Simulation summary

TaSi<sub>4</sub>C<sub>5</sub> (space group P3m1), N<sub>C</sub> (site 5 of 5), 1-in-20 replacement | DFT-PBEsol | average DOS within approximately ±0.4 eV of the Fermi level: 0.272 states/eV per atom
BiSbTe<sub>3</sub>, 2D sheet | DFT-PBEsol | lattice parameter a: 4.286 angstrom | length of lattice vector b: 7.453 angstrom | height difference Δz between the highest and lowest atoms: 7.465 angstrom
CuAsS, (001)-cut slab, approximately 11 Å thick | DFT-r2SCAN | workfunction: 5.0 eV
TlGaTe<sub>2</sub> (space group I4/mcm), Ge<sub>Ga</sub>, 1-in-8 replacement | DFT-PBEsol | ΔE<sub>sub</sub>: 0.9 eV
PdSe2 (space group Pbca), As substituting for Se, 1 in 16 | DFT-r2SCAN | average DOS within approximately ±0.4 eV of the Fermi level: 0.523 states/eV per atom
Ca<sub>2</sub>PbO<sub>4</sub> (space group Pbam) | PBE+D3 | calculated VBM–CBM gap: 1.5 eV; vs experiment: band gap = 2.94 eV (orthorhombic, powder)
PbAs<sub>2</sub>Se<sub>2</sub>Te<sub>2</sub> (space group R-3m), 2D sheet, 2-layer | HSEsol | VBM depth below vacuum: 5.3 eV
Pb5SeTe4 (space group R-3m), (11-20) surface, 9.0 Å film | HSEsol | EA: 3.8 eV
VSe2 (space group P-3m1), sheet, 1 layer | MACE-MPA-0 (machine-learned potential) (remark: doubtful: it includes the strain energy of another functional's geometry) | formation energy: -0.7 eV atom⁻¹
Na<sub>3</sub>WMo<sub>2</sub>O<sub>6</sub> (space group C2/m), (100) slab, 10.1 Å thick | DFT-PBE | workfunction: 3.1 eV
ordered In<sub>0.5</sub>Ga<sub>0.5</sub>P<sub>0.5</sub>As<sub>0.5</sub> (space group R3m) | DFT-PBE | lattice parameter a: 4.143 angstrom | cell parameter along the c axis: 20.30 angstrom
WSTe (space group R3m), sheet, 1 layer | DFT-PBE (remark: doubtful) | EA: 4.4 eV